{"compound": "WTi2VC4", "space_group": "R3m", "system": "(11-20) surface, 6.0 Å film", "method": "PBEsol", "surface energy [J/m2]": 3.42}
{"compound": "Ba3Au2Zn2P4", "space_group": "P-3m1", "system": "neutral Ba vacancy defect (Vac_{Ba}) (next to 6 Au and 6 P), supercell size: 33 atoms", "method": "r²SCAN", "mean outward shift of the defect site's first shell of neighbours [Å]": 0.001, "largest shift of a host atom [Å]": 0.059}
{"compound": "Sr2CoVO6", "space_group": "Fm-3m", "method": "PET-OMat-S (machine-learned potential)", "bulk modulus [GPa]": 154}
{"compound": "Zr3Ta2C5", "system": "(100) film, about 14 Å thick ({211} on the underlying cubic axes), with Cr for the outermost Ta", "method": "PBEsol", "density of states within about 0.2 eV of the Fermi level [states/eV per atom]": 0.380, "spin polarisation near the Fermi level [%]": 0.49, "largest spin moment on one atom [μB]": 1.543}
{"compound": "Cs2MoOF5", "system": "(100) film, about 10 Å thick ({110} on the underlying cubic axes)", "method": "vdW-DF-cx", "net magnetic moment [μB/atom]": 0.11}
{"compound": "HfZr2Rh2NiAl3", "space_group": "Amm2", "system": "(010) surface plane, film 6.1 angstroms in thickness", "method": "r²SCAN", "work function [eV]": 3.64}
{"compound": "KLaSSe", "space_group": "R3m", "system": "(11-20) surface plane, film 8.6 angstroms in thickness", "method": "r2SCAN+SOC", "theoretical smallest direct gap [eV]": 2.748}
{"compound": "Cs2AgCl7", "space_group": "I4/mmm", "system": "(010) surface plane, film 15.1 angstroms in thickness", "method": "mBEEF", "electron affinity [eV]": 6.23}
{"compound": "PbCdOCl2", "space_group": "P21/c", "system": "(010) surface plane, film 18.1 angstroms in thickness", "method": "r2SCAN+rVV10", "theoretical smallest direct gap [eV]": 3.704}
{"compound": "BaOsBiO6", "space_group": "P312", "system": "neutral H interstitial defect (H_{i}), 27 atoms per supercell, pure elements as reference", "method": "PBEsol", "formation energy [eV]": 1.08}
{"compound": "Zn3P2O8", "space_group": "P-1", "method": "PBEsol", "volume [Å³/atom]": 11.2, "experiment": "Zn3P2O8 (C2/c): volume 12.80 Å³/atom (diffraction)"}
{"compound": "Mo2Al2B7C", "space_group": "Fmm2", "system": "distant pair", "method": "SG4", "density of states within about 0.4 eV of the Fermi level [states/eV per atom]": 0.276}
{"compound": "γ-pentaniobium trisilicide", "system": "Cd substituting for Nb (Cd_{Nb}) (8-fold site), 1 out of 20", "method": "SCAN+rVV10", "remark": "doubtful: it includes the strain energy of another functional's geometry", "substitution energy [eV]": 2.76}
{"compound": "CdZn3O4", "space_group": "I-42m", "method": "SevenNet-l3i5 (machine-learned potential)", "bulk modulus [GPa]": 123}
{"compound": "ilmenite-type zinc metasilicate", "system": "(11-20) surface plane, film 7.1 angstroms in thickness", "method": "optB88-vdW", "ionization energy [eV]": 7.03}
{"compound": "K2MgCoH6", "space_group": "P-3m1", "system": "(11-20) surface, 11.5 Å film", "method": "LDA", "remark": "doubtful: it includes the strain energy of another functional's geometry", "surface energy [J/m2]": 0.33}